Formula  Symmetry  Case  Functional  Remark  Result  lab value
Ta3Mo4  I4/mmm  -  r²SCAN  -  energy of formation -0.20 eV per atom  -
RuPtGe2Si2  R-3m  -  SevenNet-l3i5 (machine-learned potential)  -  elastic constant C11 143.9 GPa; elastic constant C12 148.7 GPa; elastic constant C13 128.6 GPa; elastic constant C33 153.2 GPa; elastic constant C44 4.04 GPa  -
Cu2AlBS4  Aem2  -  TASK  -  theoretical band gap 1.66 eV  -
WB2  R-3m, No. 166  -  rMS-RPBEl  -  energy of formation -0.31 eV per atom  -
Zr2Sn  P63/mmc  on the lattice of Ti2Sn  GGA-PBEsol  -  shear modulus (Hill average) 97.92 GPa; Young's modulus (Hill average) 258.3 GPa; elastic constant C11 400.9 GPa; elastic constant C12 218.4 GPa; elastic constant C13 113.0 GPa; elastic constant C33 454.6 GPa  -
Mg2Sc2Co  I4/mmm, No. 139  under 2 GPa pressure  LAK  -  net moment 0.21 μB per atom  -
CsMnBiCl6  P312, No. 149  -  GGA-PBEsol  doubtful  hole mass (harmonic mean over directions) 4.354 m_e  -
Y5Ti3N8  I4/mmm  C2/m order with 58% unlike pairs  HSE  doubtful: it includes the strain energy of another functional's geometry  energy of formation -1.61 eV per atom  -
Ti3Si3CN5  P3m1, No. 156  -  HSE  -  theoretical band gap 0.00 eV  -
HfNbPtS6  P3m1, No. 156  uniaxial [11-20] strain of +1%  rev-vdW-DF2  -  reflectance at 589 nm 43.23 %; refractive index at 589 nm 4.011; extinction coefficient at 589 nm 1.776; refractive index at 193 nm 2.036; extinction coefficient at 193 nm 1.681  -
Na2UO3  C2/m, No. 12  -  r²SCAN  -  energy of formation -2.65 eV per atom  -
B2 WMo  -  (001) biaxial strain, ε = +1%  TPSS  -  density of states within about 0.2 eV of the Fermi level 0.520 states/eV per atom; mean Fermi velocity 6.254 10⁵ m/s; energy relative to the unstrained cell 5.412 meV/atom; mean in-plane stress, positive in tension 5.599 GPa  -
TaAsSe  P4/nmm  -  GGA-PBEsol  without LO-TO splitting  top optical phonon 252 cm⁻¹  -
CoMnNi4  Pm, No. 6  in the unit cell of CoPtNi4  HSE  -  density of states within about 0.2 eV of the Fermi level 0.245 states/eV per atom; spin polarisation near the Fermi level -14.40 %; largest spin moment on one atom 3.887 μB  -
Ge2Bi2Se5  -  freestanding sheet, -0.5% equibiaxial in-plane strain  HSE  -  theoretical smallest direct gap 1.148 eV; energy relative to the unstrained cell 0.450 meV/atom; mean in-plane stress, positive in tension -0.741 N/m  -
Ba3SSe2  Immm, No. 71  under +4.5% shear between [001] and [100]  HSE  -  theoretical band gap 2.84 eV  -
Sc3InO  Pm-3m, No. 221  uniaxial [111] strain of +0.5%  SevenNet-0 (machine-learned potential)  -  volume 17.6 Å³ per atom  -
Zr6CuSn  Pm-3, No. 200  uniaxial [111] strain of +2%  r²SCAN-L  -  density of states within about 0.2 eV of the Fermi level 0.748 states/eV per atom  -
Mn2TiS4  Cm, No. 8  (001) biaxial strain, ε = -0.8%  GGA-PBEsol  -  density of states within about 0.2 eV of the Fermi level 0.657 states/eV per atom; spin polarisation near the Fermi level -22.70 %; largest spin moment on one atom 1.436 μB; energy relative to the unstrained cell 1.224 meV/atom; mean in-plane stress, positive in tension -1.754 GPa  -
BaRhSO6  P312, No. 149  under +2.25% shear between [0001] and [11-20]  N12  -  density of states within about 0.2 eV of the Fermi level 0.417 states/eV per atom; spin polarisation near the Fermi level -66.92 %; largest spin moment on one atom 0.485 μB  -
MgZn5S3Te3  P3m1  -  HSE  doubtful: it includes the strain energy of another functional's geometry  energy of formation -0.75 eV per atom  -
Sc3Ru2Pt  P4/mmm, No. 123  -  PBEsol+DMFT  -  largest lasting moment of a d shell in the paramagnet 0.053 μB; largest instantaneous moment of a d shell 1.421 μB; mass enhancement of the quasiparticles 1.049  -
IrGe4  P3121  +2% uniaxial strain along [11-20], other dimensions held  r²SCAN  -  density of states within about 0.4 eV of the Fermi level 0.203 states/eV per atom; energy relative to the unstrained cell 4.250 meV/atom; uniaxial stress, positive in tension 3.839 GPa  -
Rb2TeCl4Br2  I4/mmm, No. 139  uniaxial [110] strain of -0.8%  r²SCAN  -  hole mass (harmonic mean over directions) 1.335 m_e; energy relative to the unstrained cell 0.139 meV/atom; uniaxial stress, positive in tension -0.121 GPa  -
Rb2MgHgF6  Fm-3m, No. 225  -  vdW-DF-cx  without LO-TO splitting  top optical phonon 490 cm⁻¹  -
CaPt2AlGa  P4/nmm, No. 129  -  PET-MAD-S 1.6 (machine-learned potential)  -  elastic constant C44 37.35 GPa; Poisson's ratio (Hill average) 0.369; longitudinal speed of sound in a polycrystal 3.833 km/s; transverse speed of sound in a polycrystal 1.745 km/s; elastic Debye temperature 220.9 K  -
Sc5GeSeS4  C2/m, No. 12  -  MACE-MPA-0 (machine-learned potential)  -  volume 20.2 Å³ per atom  -
Sr2AuO2I  R-3m  -  GW (G0W0@r²SCAN)  -  theoretical band gap 3.86 eV  -
Hf2ZrSiO8  P-42m, No. 111  -  r²SCAN  -  density 8.043 g/cm³; mean distance to the nearest neighbour 1.893 Å; lattice constant a 4.990 Å; lattice constant c 5.010 Å; mean distance from the Si site to its 4 nearest neighbours 1.673 Å  -
NiSn  C2/m, No. 12  -  optB86b-vdW  -  volume 16.5 Å³ per atom  NiSn (P63/mmc): volume 18.18 Å³/atom (diffraction)
BaSrCaFeO6  I-4m2, No. 119  -  HSE  -  theoretical band gap 0.00 eV  -
Pd4Ag2Au  Immm  -  r²SCAN+SOC  -  density of states within about 0.2 eV of the Fermi level 0.742 states/eV per atom  -